PET-OMAD-S (machine-learned potential) gives ordered Sc$_{0.5}$Al$_{0.5}$N (#123) an average volume per atom of 9.9 Å^3/atom. PBE gives HfTiMo$_{2}$O$_{8}$ (#3) an average volume per atom of 13.0 Å^3/atom. PBEsol gives Cd2SSe (P4/mmm) an average volume per atom of 21.1 Å^3/atom. PBE predicts that Sb (#225) has an average volume per atom of 27.5 Å^3/atom. In the lab, it shows a volume of 24.49 Å³/atom (diffraction).